DFT-PBE predicts that CuLaPd2 in Cmcm has a shear modulus of 23.9 GPa and a Young's modulus of 66 GPa.
DFT-r2SCAN predicts that AcO6OsSr2 in P21/c has a density of 7.47 g/cm³, an energy above competing phases of 51 meV/atom and a cohesive energy of 5.83 eV/atom.
DFT-r2SCAN predicts that CrGe in P213 has a volume of 15 Å³/atom.
r2SCAN+rVV10 predicts that AlO4P in R-3 has a formation energy of -2.8 eV/atom. As measured, AlO4P (P3221) has a formation enthalpy of -1734 kJ/mol (298.15 K, HF solution calorimetry of Juza et al.).
DFT-r2SCAN gives Ge2MgY2 in P4/mbm a shear modulus of 61.3 GPa and a Young's modulus of 146 GPa.
r2SCAN+U gives Ba2NiO6Po in Fm-3m a density of 7.51 g/cm³ and an energy above competing phases of -28 meV/atom.
DFT-PBE gives HgO3Ti in R-3c a formation energy of -1.8 eV/atom.
DFT-r2SCAN gives Bi2Th in P4/nmm a formation energy of -0.7 eV/atom.